First-principles data

Q: What does AM05 give for MnP-type nickel germanide (-0.8% biaxial strain in the (010) plane)?
A: The V/N is 13.0 Å^3/atom.
Experimentally, unstrained NiGe (Pnma) has a volume of 13.40 Å³/atom (diffraction).